Simulation summary

Compound  Space group  Case  experimental value  Method  Remark  Result
Al$_{7}$Cu$_{4}$Ir  Cmm2  under an applied pressure of 16 GPa  -  PBEsol  -  atomic volume 12.8 A^3/atom
O$_{6}$Si$_{3}$Sn  R3  R3 atomic arrangement with 50% mixed pairs  -  MACE-MPA-0 (machine-learned potential)  doubtful: it includes the strain energy of another functional's geometry  total energy minus that of the R3 configuration in which 46% of pairs are unlike -226.8 meV per atom
MgYPd  P63/mmc  -  -  PET-OMat-S (machine-learned potential)  -  min. optical phonon freq. at Γ (imag. as negative) 36.42 cm-1
Cu$_{4}$RuTa  F$\bar{4}$3m  -  -  SevenNet-l3i5 (machine-learned potential)  without LO-TO splitting  highest optical phonon frequency at Γ 398 cm-1
NbNi3  P63/mmc  -  NbNi3 (Pmmn): formation enthalpy = -127.2 kJ/mol (powder, calorimetry)  SevenNet-l3i5 (machine-learned potential)  -  ΔH$_{f}$ -0.28 eV atom⁻¹
LiCrTe2  P-3m1  spins up-up-down  LiCrTe2 (P-3m1): ordered moment = 2.36 μB (for Cr, 4 K, neutron powder diffraction)  LDA  -  maximum local spin moment 2.999 Bohr magnetons; energy relative to the ferromagnetically initialized state -1.467 meV per Cr atom
HfNb$_{3}$O$_{8}$  Pmmm  ε_[100] = -2%, uniaxial  -  vdW-DF-cx  -  average DOS within approximately ±0.4 eV of the Fermi level 0.413 states/eV per atom
Ca$_{2}$GeSe$_{4}$  Cmmm  lattice fixed to that of Ca$_{2}$SnSe$_{4}$  -  r2SCAN  -  reflectance R at λ = 589 nm 19.05 %; refractive index at a wavelength of 589 nm 2.466; extinction coefficient κ (λ = 589 nm) 0.415; refractive index at a wavelength of 193 nm 2.047; extinction coefficient κ (λ = 193 nm) 2.088
S$_{6}$Se$_{4}$Sn$_{3}$V$_{2}$  P3m1  uniaxially strained by +3% along [11$\bar{2}$0], zero transverse strain  -  r2SCAN+D3(BJ)  doubtful: the cells may differ in a second way, such as a distortion that only some of them made, so their differences needn't come from the stated change  average DOS within approximately ±0.4 eV of the Fermi level 0.261 states/eV per atom
AlGaInN$_{3}$  I4mm  -  -  SCAN  -  conduction-band effective mass 0.49 m_0
Pb$_{5}$S$_{3}$SeTe  R3m  -  -  PBEsol  doubtful: the gap is so narrow that the bands may be inverted  hole conductivity effective mass (directional harmonic mean) 0.108 m_0
C$_{2}$H$_{4}$N$_{4}$  P2$_{1}$/c  under an applied pressure of 1 GPa  -  HSEsol  -  computed energy gap 6.15 eV
MgPbSe$_{2}$Sn$_{3}$Te$_{3}$  Amm2  -0.5% isotropic strain within the (001) plane  -  r2SCAN  doubtful  strain energy 0.631 meV per atom
AlGeO$_{6}$Ta  P4$_{2}$nm  ε_[001] = +3%, uniaxial  -  r2SCAN  -  computed energy gap 2.37 eV
PuCl3  -  sheet  -  HSE12  -  maximum local spin moment 4.968 Bohr magnetons
bcc elemental tantalum  -  -  -  PBEsol  -  average DOS within approximately ±0.2 eV of the Fermi level 1.334 states/eV per atom; mean magnitude of the group velocity on the Fermi surface 6.037 10⁵ m/s
Se$_{8}$TaZr$_{3}$  R$\bar{3}$m  -  -  rVV10  without LO-TO splitting  highest optical phonon frequency at Γ 248 cm-1
Au$_{2}$Cu$_{2}$In$_{3}$  C2/m  -  -  r2SCAN  -  atomic volume 18.4 A^3/atom
Mo$_{8}$Zn  I4/mmm  -  -  PET-OMat-S (machine-learned potential)  without LO-TO splitting  highest optical phonon frequency at Γ 247 cm-1
AlGaO$_{2}$Sc$_{6}$  Fmmm  ε_[010] = -0.5%, uniaxial  -  MACE-MPA-0 (machine-learned potential)  -  atomic volume 17.1 A^3/atom
Cu$_{2}$Te$_{3}$Zr  Imm2  under an applied pressure of 2 GPa  -  WC  -  atomic volume 27.6 A^3/atom
F$_{34}$Fe$_{7}$Sn$_{7}$  C2/m  -  -  PBEsol+SOC  not the ground state  magnetization M 0.71 μ_B/atom
Cd$_{3}$MgSeTe$_{3}$  P3m1  biaxially strained by -3.6% in the (0001) plane, cell otherwise fixed  -  PBEsol  -  absorption edge at α = 10 μm⁻¹ 2.601 eV; reflectance R at λ = 589 nm 27.00 %; refractive index at a wavelength of 589 nm 3.135; extinction coefficient κ (λ = 589 nm) 0.284; refractive index at a wavelength of 193 nm 1.508; extinction coefficient κ (λ = 193 nm) 2.297
AsPSiZn  Cc  -  -  r2SCAN  -  hole conductivity effective mass (directional harmonic mean) 0.237 m_0; G$_{VRH}$ 54.57 GPa; Young's modulus (Voigt–Reuss–Hill average) 135.1 GPa; polycrystalline Poisson's ratio ν (Hill average) 0.238; aggregate compressional wave velocity V$_{P}$ 6.210 km/s
InNb$_{3}$Ru$_{4}$  R$\bar{3}$m  -  -  r2SCAN+D3(BJ)-ATM  -  average DOS within approximately ±0.2 eV of the Fermi level 0.981 states/eV per atom
Hf2ZrWNi2Si6  Cm  -  -  r2SCAN  -  avg. NN distance at the Zr site (10 neighbors) 2.687 angstrom
MgVN2  R-3m  spins alternating (10-11) planes  -  HSE06  doubtful: the cells may be in different spin or electronic states, so their differences needn't come from the stated change  computed energy gap 1.06 eV
N$_{2}$TeZr$_{2}$  P$\bar{3}$m1  -  -  SCAN+rVV10  -  average DOS within approximately ±0.2 eV of the Fermi level 0.112 states/eV per atom
Ge$_{2}$PtSr  R$\bar{3}$m  -  -  HSE06  -  average DOS within approximately ±0.2 eV of the Fermi level 0.243 states/eV per atom; mean magnitude of the group velocity on the Fermi surface 8.938 10⁵ m/s
Cu$_{2}$Sc$_{8}$V  C2/m  -  -  PBEsol  -  average DOS within approximately ±0.4 eV of the Fermi level 0.993 states/eV per atom; spin polarisation of the electronic states near the Fermi level -12.15 %; maximum local spin moment 2.125 Bohr magnetons
MgInH5  Immm  -  -  MS0  -  atomic volume 12.0 A^3/atom
FeMnTi$_{2}$  P4/mmm  P4/mmm atomic arrangement with 67% mixed pairs  -  PET-OMat-S (machine-learned potential)  -  energy relative to the ordered Fm$\bar{3}$m structure -2.265 meV per atom